Computed values

According to PBEsol, Fe3Co3Mg2C2 (space group P4mm) (+1% strain applied along the [110] axis) has a mean transverse strain ε_trans of -0.279 %.

At the PET-OMAD-S (machine-learned potential) level, Zn3VN3 (space group P63/mmc) (remark: without LO-TO splitting) shows an ω_max(Γ) of 847 1/cm.

According to PET-OMat-S (machine-learned potential), Li3SbTe4 (space group Pm-3m) has a ΔHf of -0.30 eV/atom.

According to HSE06@PBE, ordered Li2Si0.5Ge0.5O3 (space group Cm) (-2.4% strain applied along the [001] axis) has a calculated lowest direct bandgap of 6.455 eV.

According to GFN1-xTB (tight binding), Ga8P3As3Sb2 (space group Pm) (+5.4% shear strain between [001] and [010]) has an energy relative to the unstrained structure of 4.970 meV/atom and a shearing stress (τ) of 1.203 GPa.

According to PBE, AgInS2 (space group R-3m) has a calculated density of 5.853 g/cc, an avg. NN distance rNN of 2.704 Å, a length of lattice vector a of 3.820 Å, a lattice constant c of 19.32 Å and a mean distance d_avg of the 6 nearest atoms from the In site of 2.676 Å. Experimentally, it has a = 3.772, c = 19.349 Å (293 K, synchrotron powder X-ray diffraction). Experimentally, AgInS2 (chalcopyrite, I-42d) has a density of 5 g/cm³ (low-temperature form).

At the GFN1-xTB (tight binding) level, ordered Ge0.2Si0.8C (space group P3m1) shows an average volume per atom of 11.5 Å³ per atom.

According to PBEsol, GaAlO3 (space group Cm) has a smallest first-neighbour distance of aluminum of 1.781 Å and a maximum distance from Al to its first-shell neighbors of 2.004 Å.

At the GW (G0W0 from PBEsol) level, galena (PbS) shows a calculated energy gap of 0.75 eV. Measurements on it find a band gap of 0.4 eV (298 K).

At the LDA level, HfSiO4 (space group Fmmm) ((100) plane strained biaxially by +1.2%) (remark: doubtful) shows an average electron effective mass of 1.19 m0.

According to r²SCAN+rVV10, FeCl2 (space group C2/m) (using the MnCl2 cell parameters) (remark: doubtful) has a DOS within ~0.4 eV of EF of 0.811 states/eV per atom.

According to PBEsol, K2ScBO4 (space group F-43m) has an average electron effective mass of 0.46 m0.